r2SCAN predicts that SrPbSb2O8 (P-1) has a crystallographic density D_x of 6.88 g/cc, a formation energy with respect to competing phases of 116 meV per atom and a crystal binding energy relative to isolated atoms of 4.39 eV atom⁻¹. r2SCAN predicts that tetragonal magnesium manganese germanide MgMnGe (P4/nmm, No. 129) has a shear modulus of 45 GPa and a Young modulus of 111 GPa. r²SCANh predicts that monoclinic barium titanium trisulfide (P21/c, No. 14) has a computed electronic band gap of 1.20 eV. In the lab, BaTiS3 (hexagonal, P63cm) shows a band gap of 0.3 eV (approximate value). r²SCAN+U predicts that tetragonal chromium orthoniobate (I41md, No. 109) has a K_0 of 224 GPa. Experiment gives CrNbO4 (alloy, P42/mnm) a bulk modulus of 180 GPa. r2SCAN gives trigonal intermetallic ZrTa3Fe7Co (P3m1, No. 156) a K_0 of 175 GPa. r2SCAN gives tetragonal tungsten iron boride W2FeB2 (P4/mbm, No. 127) a magnetization M of 0.00 μB per atom. r²SCAN+U+rVV10 predicts that CuFe5O8 (F-43m) has an E_form of -1.53 eV atom⁻¹. r2SCAN gives SiO2 (I41/amd) an E_form of -2.81 eV atom⁻¹. Experiment gives SiO2 (α quartz, P3121) a formation enthalpy of -911 kJ/mol (298.15 K). r²SCAN+rVV10 gives monoclinic zinc manganese chromium telluride ZnMnCrTe3 (Pm, No. 6) (remark: the magnetic order is undecided) a magnetization M of 1.49 μB per atom. r²SCAN+U predicts that monoclinic rubidium ferrite (Cc, No. 9) has a magnetization M of 0.00 μB per atom. r²SCAN+rVV10 gives monoclinic vanadium palladium antimonide V3PdSb3 (P21/c, No. 14) (remark: the magnetic order is undecided) a maximum local magnetic moment of 2.06 μB, a magnetic polarization J of 0.00 T and a magnitude of the spin polarisation of the Fermi-level density of states of 0.00 %. r2SCAN gives hexagonal manganese mononitride (P63mc, No. 186) an atomic volume of 11.0 Å^3/atom. r2SCAN predicts that Co3Ni24Ge5 (Pm-3m) has a maximum local magnetic moment of 2.13 μB, a magnetic polarization J of 0.53 T, a magnitude of the spin polarisation of the Fermi-level density of states of 64 % and a ferromagnetic stabilization energy relative to the lowest competing magnetic order of 25 meV per magnetic atom. HSE06 predicts that orthorhombic LiGaAl2As2Se2 (Pmc21, No. 26) has a computed smallest direct band-gap energy E_g,dir of 2.09 eV. r2SCAN predicts that orthorhombic BeCN2 (Pna21, No. 33) has an atomic volume of 6.1 Å^3/atom. r²SCANh predicts that tetragonal titanium ruthenium oxide TiRuO4 (I41md, No. 109) has an atomic volume of 10.4 Å^3/atom. r²SCAN+rVV10 gives tetragonal intermetallic AuZn2Bi (P4/nmm, No. 129) a magnetization M of 0.00 μB per atom. r2SCAN gives orthorhombic yttrium copper oxide Y2CuO4 (Cmce, No. 64) an atomic volume of 12.5 Å^3/atom. HSE06 predicts that indium monoarsenide has a computed smallest direct band-gap energy E_g,dir of 0.43 eV. Measurements on it find a band gap of 0.36 eV (sphalerite, at Γ). r2SCAN predicts that a (3 1 1) slab of cubic yttrium copper telluride Y2CuTe4 (Fd-3m, No. 227) has a surface energy γ of 0.45 J m-2. HSE06 gives monoclinic Cu2GaAl3P2Se4 (C2, No. 5) a computed smallest direct band-gap energy E_g,dir of 1.88 eV. r²SCAN+U gives monoclinic MoAsO4 (Cc, No. 9) a K_0 of 104 GPa. a photovoltaic cell's simulation (drift-diffusion, with HSE06's gap and AMSET on r²SCAN's bands) gives tetragonal barium copper oxide BaCu2O2 (I41/amd, No. 141) (light: 405, lifetime: 1, gap: HSE06, bands: semilocal) a η_PV (405 nm laser illumination) of 52.2 %, a PV cell open circuit voltage under laser light (λ = 405 nm) of 2.07 V, a J_sc/P_in (405 nm laser) of 308 mA/W and a PV cell fill factor under monochromatic laser light at 405 nm of 82 %. r2SCAN gives orthorhombic ZrSi2N4 (Cmce, No. 64) a crystallographic density D_x of 4.45 g/cc, a formation energy with respect to competing phases of 241 meV per atom and a crystal binding energy relative to isolated atoms of 6.10 eV atom⁻¹. r²SCAN+rVV10 predicts that rhombohedral Sc2Zr5O10Se2S (R3m, No. 160) has a magnetization M of 0.00 μB per atom. r²SCAN+rVV10 predicts that monoclinic copper indium telluride CuIn3Te5 (Cc, No. 9) has an atomic volume of 33.2 Å^3/atom. r²SCAN+rVV10 gives VSI (P21/m) a shear modulus of 22 GPa and a Young modulus of 53 GPa. r2SCAN gives orthorhombic calcium yttrium manganese oxide CaYMn2O6 (Pmc21, No. 26) an E_form of -2.85 eV atom⁻¹. r2SCAN gives triclinic copper niobium oxide Cu2NbO3 (P-1, No. 2) an E_form of -1.77 eV atom⁻¹. r²SCAN+rVV10 predicts that tetragonal indium tin telluride In2SnTe (I-42d, No. 122) has a magnetization M of 0.00 μB per atom. r²SCAN+rVV10 predicts that triclinic Pr2B4O8ICl (P-1, No. 2) has a crystallographic density D_x of 4.60 g/cc and a formation energy with respect to competing phases of 20 meV per atom. r²SCAN+DMFT at 600 K with a fixed double counting, paramagnetic predicts that Zr9CoPd8CuPb9 (I-4m2) (double counting: fixed, bands: r2scan, kelvin: 600) has a paramagnetic DMFT band gap of 0.0 eV, a DMFT long-time local moment along one axis in the paramagnetic state, maximum over sites of 1.00 μB and a maximum instantaneous local moment along a single axis (DMFT) of 1.52 μB.